Calculated properties

MgBe3Se4 (P-43m) | DFT-PBEsol | static permittivity 8
rutile GeO2 (P42/mnm) | DFT-PBEsol | static permittivity 14 [expt.: static permittivity = 14.5 (single crystal, in the basal plane, infrared reflectance)]
Mg2GaPN4 (Pmn21), -1.6% biaxial strain in the (001) plane | r²SCAN+D3(BJ) | static permittivity 8
pyrochlore-type scandium disilicate, -3% biaxial strain in (111), no Poisson relaxation | DFT (r2SCAN) | static permittivity 17
HfZr2TiO8 (P-42m) | DFT (r2SCAN) | static permittivity 30
ScYNa2Te4 (P2/m) | PBEsol+D3(BJ)-ATM (remark: doubtful) | static permittivity 17
ordered KGa0.5In0.5O2 (P2/m) | r²SCAN+D3(BJ)-ATM | static permittivity 12
BiTi2NaO6 (R3) | DFT-PBEsol | static permittivity 74 [expt.: Bi0.5Na0.5TiO3 (alloy, perovskite, rhombohedral, R3c): static permittivity = 705 (ceramic, 298 K, at 100 kHz, 95% dense, LCR meter)]
ordered Mg0.5Zn0.5S (I-42d), at 1 gigapascals | DFT (r2SCAN) | static permittivity 7
CoLaH6 (R-3m), (0001) in-plane biaxial strain of -0.5% | DFT (LDA) | static permittivity 28
MgGeSb2O8 (C2/m) | DFT-PBEsol (remark: doubtful) | static permittivity 14
GaAl3BP5 (R3m), +2% biaxial strain in the (0001) plane | DFT-PBEsol (remark: doubtful) | static permittivity 12
ZnMg2O3 (Cc), (001) in-plane biaxial strain of +2.4% | DFT-PBEsol | static permittivity 7
VAg3Te4 (P-43m) | DFT-PBEsol (remark: doubtful) | static permittivity 11
cesium dichlorobromide (R-3m) | DFT (r2SCAN) | static permittivity 7
OsRbCsO4 (I-4) | DFT-PBEsol | static permittivity 5
HfK2F4BrCl (Cm), at 1.5 gigapascals | DFT-PBEsol | static permittivity 7
CaNa2SiSe4 (I-42m) | N12 | static permittivity 14
ordered Mg0.5Hg0.5Se0.25S0.75 (Pm) | DFT-PBEsol (remark: doubtful) | static permittivity 12
VKOBr3Cl (P1), (001) in-plane biaxial strain of +1.5% | DFT-PBEsol (remark: doubtful) | static permittivity 9
Sc2YLa5O12 (P1) | DFT-PBEsol | static permittivity 18
ordered Mg2Si0.5Ge0.5O4 (P3m1) | r²SCAN+D3(BJ)-ATM | static permittivity 8
MoLa6O12 (R-3), at 2 gigapascals | DFT (r2SCAN) | static permittivity 28
ordered SnSe0.5S1.5 (R-3m), (0001) in-plane biaxial strain of +2.4% | DFT (r2SCAN) (remark: doubtful) | static permittivity 14